Calculated properties

monoclinic ZrNbSi4 (space group P2/c); SevenNet-0 (machine-learned potential) (remark: without LO-TO splitting); maximum zone-center phonon frequency (no LO-TO splitting): 337 cm⁻¹
ST12 germanium, +1.2% uniaxial strain along [110]; Tersoff (force field) (remark: without LO-TO splitting); maximum zone-center phonon frequency (no LO-TO splitting): 289 cm⁻¹ [expt.: unstrained Ge (diamond cubic, Fd-3m): highest zone-centre phonon 300.5 cm⁻¹ (300 K, micro-Raman spectroscopy)]
tetragonal Al2AsSb (space group P4/mmm), at 1 GPa; r²SCAN (remark: without LO-TO splitting); maximum zone-center phonon frequency (no LO-TO splitting): 285 cm⁻¹
SnSiSe4 (space group C2); SevenNet-l3i5 (machine-learned potential) (remark: without LO-TO splitting); maximum zone-center phonon frequency (no LO-TO splitting): 413 cm⁻¹
chalcopyrite magnesium silicon phosphide, -1.5% biaxial strain in the (001) plane; PBE (remark: without LO-TO splitting); maximum zone-center phonon frequency (no LO-TO splitting): 467 cm⁻¹
tetragonal CdSc2O4 (space group I-4); SevenNet-l3i5 (machine-learned potential) (remark: without LO-TO splitting); maximum zone-center phonon frequency (no LO-TO splitting): 667 cm⁻¹
2H-tungsten ditelluride (space group P63/mmc); rev-vdW-DF2 (remark: without LO-TO splitting); maximum zone-center phonon frequency (no LO-TO splitting): 239 cm⁻¹
zinc-blende gallium phosphide; LDA (remark: without LO-TO splitting); maximum zone-center phonon frequency (no LO-TO splitting): 373 cm⁻¹ [expt.: highest zone-centre phonon 367.3 cm⁻¹ (zinc blende, 300 K, Raman scattering)]
monoclinic YScGaN3 (space group Cm); PET-OMat-S (machine-learned potential) (remark: without LO-TO splitting); maximum zone-center phonon frequency (no LO-TO splitting): 632 cm⁻¹
tetragonal Sc2Al3GaN6 (space group P4mm); SevenNet-0 (machine-learned potential) (remark: without LO-TO splitting); maximum zone-center phonon frequency (no LO-TO splitting): 807 cm⁻¹
trigonal Hf2GeSn (space group P3m1); PET-OMat-S (machine-learned potential) (remark: without LO-TO splitting); maximum zone-center phonon frequency (no LO-TO splitting): 179 cm⁻¹
HfSeTe, two-dimensional (2D) nanosheet, +2.4% biaxial strain in its plane; PET-OMAD-S (machine-learned potential) (remark: without LO-TO splitting); maximum zone-center phonon frequency (no LO-TO splitting): 198 cm⁻¹
orthorhombic Fe2PtNi (space group Pmmm); EAM (force field) (remark: without LO-TO splitting); maximum zone-center phonon frequency (no LO-TO splitting): 280 cm⁻¹
hexagonal Ti2P4Te (space group P-6m2); PET-MAD-S 1.6 (machine-learned potential) (remark: without LO-TO splitting); maximum zone-center phonon frequency (no LO-TO splitting): 475 cm⁻¹
Sc2Se2Te, two-dimensional (2D) nanosheet, +1.2% biaxial strain in its plane; PBE+SOC (remark: without LO-TO splitting); maximum zone-center phonon frequency (no LO-TO splitting): 256 cm⁻¹
tetragonal ZrGeTe (space group P4/nmm), +2.4% uniaxial strain along [001]; r²SCAN+rVV10 (remark: without LO-TO splitting); maximum zone-center phonon frequency (no LO-TO splitting): 236 cm⁻¹